Computed values

According to DFT (PBEsol), P₄PdSn₃ (I-42m) has a V/N of 24 Å³/atom.

According to PET-OMAD-S (machine-learned potential), GaIn₅Sb₆ (P3m1) has a V/N of 34 Å³/atom.

According to r2SCAN meta-GGA, CoGa₃ (P4₂/mnm) has a V/N of 15 Å³/atom. In experiments on CoGa3 (P42/mnm), the volume is 15.60 Å³/atom (diffraction).

At the DFT (PBEsol) level, AuIn2 (Fm-3m) (+1.5% biaxial strain in the (110) plane) shows a V/N of 24 Å³/atom. In experiments on unstrained AuIn2 (Fm-3m), the volume is 22.91 Å³/atom (diffraction).

At the r²SCAN+D3(BJ) level, SnPt4S3Se7 (P3m1) (-1.5% biaxial strain in the (0001) plane) shows a V/N of 21 Å³/atom.

At the MACE-MPA-0 (machine-learned potential) level, AgGaTe2 (P3m1) shows a V/N of 28 Å³/atom. Experimentally, AgGaTe2 (I-42d) has a volume of 29.51 Å³/atom (diffraction).

According to HSE06 hybrid DFT, ScCu3P2 (P-3m1) has a V/N of 14 Å³/atom.

According to PET-OMat-S (machine-learned potential), GaLaZn (C2/m) has a V/N of 23 Å³/atom.

At the r²SCAN-L level, Ag₃Pt (Pm-3m) shows a V/N of 17 Å³/atom.

At the DFT (PBEsol) level, In₂O₄SiZn (C2/m) (+3% (001) biaxial strain) shows a V/N of 13 Å³/atom.

According to PET-OMat-S (machine-learned potential), cubic perovskite potassium zinc fluoride (-1.2% (110) biaxial strain) has a V/N of 14 Å³/atom. Experimentally, unstrained KZnF3 (Pm-3m) has a volume of 13.29 Å³/atom (diffraction).

According to MACE-MPA-0 (machine-learned potential), As₃Ga₅In₃P₅ (Pmm2) has a V/N of 24 Å³/atom.

According to DFT-LDA, Ba₂CuPt (R3m) (-2.25% (0001) biaxial strain) has a V/N of 32 Å³/atom.

At the vdW-DF-cx level, AgInLi₂ (F-43m) shows a V/N of 18 Å³/atom. Experimentally, it has a volume of 17.74 Å³/atom (diffraction).

At the WC level, Ge₇Se₆Te (C2/m) (1.5 GPa) shows a V/N of 22 Å³/atom.

At the PBEsol+D3(BJ) level, AsBa₂Cs₂P (P4mm) shows a V/N of 39 Å³/atom.